With LDA, we obtain for Cd2MnI5Cl [Cm] (+1.5% uniaxial strain along [100]) a net magnetic moment μ of 0.6 μB per atom.
Calculations on CuBrCl [P21/m, #11] with r2SCAN+D3(BJ) (remark: doubtful) yield a net magnetic moment μ of 0.3 μB per atom.
Calculations on CrSiTe3 [R-3, #148] (+1.6% strain applied along the [1-100] axis) with HSE06+D3(BJ) yield a net magnetic moment μ of 0.6 μB per atom. As measured, unstrained CrSiTe3 (layered van der Waals honeycomb, R-3) has a saturation moment per atom of 0.6 μB (single crystal, 2 K, isothermal magnetization).
With r²SCAN, we obtain for Zn2BeMnO4 [I-42m, #121] (-0.8% strain applied along the [110] axis) a net magnetic moment μ of 0.6 μB per atom.
With LDA+SOC, we obtain for PdCo3Ni2 [P-6m2, #187] (under biaxial strain of -1.5% in the (11-20) plane) a net magnetic moment μ of 1.1 μB per atom.
Calculations on SnCoLiNaO4 [P2/m, #10] with PBEsol yield a net magnetic moment μ of 0.4 μB per atom.
Calculations on Mn3Ge [I4/mmm, #139] (under biaxial strain of -1% in the (100) plane) with EV93 (remark: not the ground state) yield a net magnetic moment μ of 1.2 μB per atom. Experiment gives unstrained Mn3Ge (D0_22, I4/mmm) a saturation moment per atom of 0.23 μB (298 K, composition Mn3.4Ge).
Calculations on MoSrF6 [P312, #149] with rSCAN yield a net magnetic moment μ of 0.2 μB per atom.